Simulation summary

According to HSE06 with spin-orbit coupling where it matters, at 300 K, tetragonal Ag2BeSiTe4 (space group No. 82) (carriers: electrons) has a density-of-states mass of the electrons in HSE06 of 0.58 mₑ.

According to r²SCAN+rVV10, a (010)-oriented monoclinic LaIn3I6 surface (space group No. 14) has a surface energy of 0.2 J/m².

At the HSE level, monoclinic Hg3In2Te6 (space group No. 5) shows a calculated least direct gap of 1.00 eV and a calculated band gap with spin-orbit coupling of 0.71 eV. Experiment gives Hg3In2Te6 (defect zincblende, F-43m) a band gap of 0.72 eV (300 K, direct) and a band gap of 0.73 eV (single crystal, direct).

According to HSE, RbCd(NO3)Cl2 (space group P63/mmc) has a calculated band gap of 5.0 eV.

At the r²SCAN+rVV10 level, orthorhombic SrNiSn4 (space group No. 63) shows an elongation of the equilibrium shape of 1.12, a flatness of the equilibrium shape of 1.075, a share of the equilibrium shape on its main form of face of 23 %, a mean surface energy of the equilibrium shape of 0.64 J/m², a formation energy of a 5 nm particle of -0.226 eV per atom and a sphericity of the equilibrium shape of 0.95.

According to r²SCAN+rVV10, a (010)-oriented orthorhombic ScGeTe4 surface (space group No. 36) has a work function of 5.1 eV.

At the HSE level, ilmenite-type manganese titanate shows a calculated least direct gap of 3.48 eV.

According to r²SCAN, a (10-10)-oriented hexagonal Zr2TcAl3 surface (space group No. 194) has a work function of 3.6 eV.

At the HSE level, ilmenite-type sodium niobate shows a calculated least direct gap of 5.67 eV. As measured, NaNbO3 (Pbcm) has a smallest direct gap of 4.45 eV (295 K, spectroscopic ellipsometry).

According to r²SCAN+rVV10, triclinic AgAu3In4Te8 (space group No. 1) (remark: with spin-orbit coupling) has an energy above competing phases of 42 meV/atom.

At the r²SCAN level, a (20-3)-oriented monoclinic Zr8CO3 surface (space group No. 12) shows a work function of 3.6 eV.

At the r²SCAN+rVV10 level, tetragonal Th5SbTe4 (space group No. 123) shows a net magnetic moment of 0.0 μB per atom.